Simulation summary

Pd5Sb2Se2 (C2/m) by r²SCAN -> volume 20.0 Å^3/atom
Er2Co3Ge5 (C2/c) by r²SCAN -> volume 15.8 Å^3/atom
Li2SrYF8 (I-4) by r²SCAN -> volume 12.9 Å^3/atom
EuGaGe (P63/mmc) by r²SCAN -> volume 23.1 Å^3/atom; vs experiment: volume 23.68 Å³/atom (292 K, diffraction)
YScPd2Bi2 (Pm) by r²SCAN -> volume 23.8 Å^3/atom
Ni3Te4 (Fd-3m) by r²SCAN -> volume 21.6 Å^3/atom
K3Ag2MgF9 (P4/mmm) by r²SCAN -> volume 15.1 Å^3/atom
LaAgTe2 (P21/c) by r²SCAN+rVV10 -> volume 33.6 Å^3/atom